First-principles data

cubic WFeCa₂O₆ in Fm3̄m, cubic was studied in PET-OMat-S (machine-learned potential), where its lowest optical phonon at the zone centre (negative if imaginary) equals -205.8 cm⁻¹.
ScGaZnO4 in R3m (-0.75% biaxial strain in the (0001) plane) was studied in r²SCAN, where its lowest optical phonon at the zone centre (negative if imaginary) equals 104.0 cm⁻¹, its mean electronic relative permittivity equals 4.030, its long-wavelength refractive index (mean over directions) equals 2.007 and its birefringence (extraordinary less ordinary index) equals -0.027.
Within r2SCAN+D3(BJ), monoclinic thionyl chloride (SOCl₂) in P2₁/m, monoclinic (under 4 GPa) is found to have a longest distance from Cl to its first shell of neighbours of 2.104 Å and a change in volume of -20.37 %.
tetragonal Al₃AgNi₂ in P4/mmm, tetragonal was studied in LDA, where its volume equals 12.7 Å³/atom.
Within r²SCAN, monoclinic Hg₄STe₃ in Cm, monoclinic (remark: doubtful: two programs disagree under PBEsol) is found to have a mean distance to the nearest neighbour of 2.699 Å and a lattice constant a of 15.06 Å.
Within PBEsol, orthorhombic WHfSi in Pnma, orthorhombic (remark: without LO-TO splitting) is found to have a highest zone-center phonon of 421 cm-1.
Within LDA, cubic GaRh₂Ge in Fm3̄m, cubic (in the unit cell of Co₂GaGe) is found to have a density of states within about 0.2 eV of the Fermi level of 0.818 states/eV per atom and a mean Fermi velocity of 2.982 10⁵ m/s.
rhombohedral Sn₂Si₇C in R3m, rhombohedral (+0.75% isotropic strain within the (0001) plane) was studied in r2SCAN+SOC, where its density of states within about 0.2 eV of the Fermi level equals 0.074 states/eV per atom.
tetragonal AlZr₂Hf in I4/mmm, tetragonal was studied in r²SCAN, where its resistivity from phonons at 300 K (in the basal plane) equals 31.38 μΩ cm, its resistivity from phonons at 300 K (along c) equals 101.6 μΩ cm, its electron-phonon coupling constant λ equals 0.532 and its electrons' mean free path at 300 K equals 3.713 nm.
α-As2Te3 in C2/m (+2% biaxial strain in the (001) plane) was studied in HSE06+D3 (remark: without LO-TO splitting), where its highest zone-center phonon equals 213 cm-1. In experiments on unstrained As2Te3 (alpha, monoclinic, C2/m), the highest zone-centre phonon is 200 cm⁻¹ (powder, 300 K, Raman spectroscopy).
Ti3N4 in Pnma was studied in r²SCAN, where its lowest optical phonon at the zone centre (negative if imaginary) equals -64.60 cm⁻¹.
InGa3As4 in Pmm2 (-1% biaxial strain in the (010) plane) was studied in PBEsol, where its lowest optical phonon at the zone centre (negative if imaginary) equals 50.86 cm⁻¹.
CrVO4-type gallium phosphate in Cmcm, orthorhombic was studied in PBEsol (remark: without LO-TO splitting), where its highest zone-center phonon equals 1143 cm-1.
Within HSE06, ZrS2 in Fd-3m is found to have a theoretical band gap of 1.24 eV. When ZrS2 (phase not stated) is measured, the band gap is 1.7 eV (bulk).
Within AM05, cubic Mn₄ZrTa in F4̄3m, cubic is found to have a magnetic moment of 0.46 μB/atom.
Within PBEsol, KCsO in P4/nmm is found to have a lowest optical phonon at the zone centre (negative if imaginary) of -49.38 cm⁻¹, a mean electronic relative permittivity of 3.969 and a long-wavelength refractive index (mean over directions) of 1.992.
HfTiSi2S8 in I-4m2 was studied in PBEsol, where its volume equals 19.7 Å³/atom.
Within r²SCAN, 4H hexagonal silver (ε_biax = +2% in the (0001) plane, all other strains zero) (remark: doubtful) is found to have an energy relative to the unstrained cell of 9.260 meV/atom.
Within r2SCAN+D3(BJ), triclinic GaInZnSe₂STe in P1, triclinic (remark: doubtful: it includes the strain energy of another functional's geometry) is found to have a formation energy of -0.71 eV/atom.
Zn3S2Se in R3m was studied in PBEsol, where its theoretical band gap equals 1.55 eV.
Within r2SCAN+D3(BJ), triclinic SiGe₃Te₄I₄ in P1, triclinic is found to have an electron effective mass of 0.14 m_e.
monoclinic Pb₂Rb₂STe₂ in C2/m, monoclinic was studied in vdW-DF3-opt2 (remark: doubtful), where its electron effective mass equals 0.61 m_e.
orthorhombic Cd₃MgSe₂Te₂ in Amm2, orthorhombic was studied in r2SCAN+D4, where its hole mass (harmonic mean over directions) equals 0.291 m_e.
InGaSTe in Pm was studied in PBEsol, where its bulk modulus equals 27 GPa.
Within LDA, Zn3In2O6 in R3m (+1.5% biaxial strain in the (0001) plane) is found to have a theoretical smallest direct gap of 0.531 eV. In experiments on unstrained Zn3In2O6 (lamellar, wurtzite-type ZnO slabs interspersed with InO3 lamella, R-3m), the band gap is 2.6 eV.
calcium metagermanate perovskite in Pnma, orthorhombic (-0.5% [001] uniaxial strain) was studied in HSE06, where its theoretical smallest direct gap equals 4.044 eV.
Within PET-OMat-S (machine-learned potential), Ba2ZnGe in R3m (remark: without LO-TO splitting) is found to have a highest zone-center phonon of 187 cm-1.
Within r²SCAN, monoclinic CdTlNaS₂ in C2/m, monoclinic is found to have a lowest optical phonon at the zone centre (negative if imaginary) of 31.60 cm⁻¹, a mean electronic relative permittivity of 5.650 and a long-wavelength refractive index (mean over directions) of 2.377.
Within r2SCAN+D4, tetragonal barium peroxide in I4/mmm, tetragonal (+0.75% [110] uniaxial strain) is found to have an energy relative to the unstrained cell of 0.283 meV/atom and a uniaxial stress, positive in tension of 1.003 GPa.
Within PBEsol, rhombohedral NiIr₂Ba in R3m, rhombohedral is found to have a volume of 22.0 Å³/atom.
Cu3PS4 in I-42m was studied in RPA@r2SCAN, where its formation energy equals -0.44 eV/atom.
Within HSEsol, monoclinic SrH₄O₂BrCl in Cm, monoclinic (remark: doubtful: the cell and its end members may not have kept one structure) is found to have an energy of mixing from SrH4O2Br2 and SrH4O2Cl2 in the C2/m structure of 1.073 meV/atom.